First-principles data

r2SCAN+U+rVV10 predicts that CuVBr₃ (Cmcm) has a ΔE_f of -0.74 eV per atom.
r2SCAN gives MgVHO₂ (P4/mmm) a ΔE_f of -1.70 eV per atom.
r2SCAN gives ScTiGe₄ (Amm2) a ΔE_f of -0.49 eV per atom.
r2SCAN+rVV10 predicts that FeVO₃ (R3̄) has a ΔE_f of -2.24 eV per atom.
PBE predicts that Ta2Co (Pnma) has a ΔE_f of -0.08 eV per atom.
PBE gives Al₃Cr₂O₅(OH)₅ (Cm) a ΔE_f of -2.00 eV per atom.
r2SCAN+rVV10 gives KAu₃S₂ (R3̄m) a ΔE_f of -0.38 eV per atom.
r2SCAN gives LiPb₂F₅ (I4₁/a) a ΔE_f of -2.61 eV per atom.
r2SCAN+rVV10 predicts that Rb₂Zn₃TeS₃ (Cc) has a ΔE_f of -1.05 eV per atom.
r2SCAN gives LiCu₂NiS₄ (I4̄2m) a ΔE_f of -0.46 eV per atom.
r2SCAN+U gives Li₂BaMnV₂O₈ (P3̄) a ΔE_f of -2.63 eV per atom.
r2SCAN+rVV10 predicts that RbNaTiO₃ (Cmcm) has a ΔE_f of -2.71 eV per atom.
r2SCAN gives NaRhGeO₄ (Pmmn) a ΔE_f of -1.57 eV per atom.
r2SCAN+U gives Mn₂VO₆ (P1) a ΔE_f of -2.02 eV per atom.
r2SCAN gives NaPdAu (Imma) a ΔE_f of -0.34 eV per atom.
r2SCAN+U predicts that GeVCl4 (I212121) has a ΔE_f of -1.21 eV per atom.
PBE predicts that TlCaBr3 (Cmcm) has a ΔE_f of -1.60 eV per atom.
r2SCAN+D4 predicts that Hg₃Te₂Br₂ (I2₁3) has a ΔE_f of -0.42 eV per atom.
r2SCAN predicts that CeMg₂Si₂ (P4/mmm) has a ΔE_f of -0.48 eV per atom.
r2SCAN+D4 gives AlNbCl₈ (Cmcm) a ΔE_f of -1.66 eV per atom.
HSEsol predicts that BaTaS₃ (P6₃/mmc) has a ΔE_f of -1.71 eV per atom.
r2SCAN+rVV10 gives orthorhombic BiF₃ a ΔE_f of -2.67 eV per atom. In the lab, it shows a formation enthalpy of -899.6 kJ/mol, or -2.331 eV/atom (solution calorimetry).
r2SCAN+U gives Y₂Cr₃O₁₂ (R32) a ΔE_f of -2.38 eV per atom.
PBE predicts that Hf₃N₄ (P4̄3m) has a ΔE_f of -1.24 eV per atom.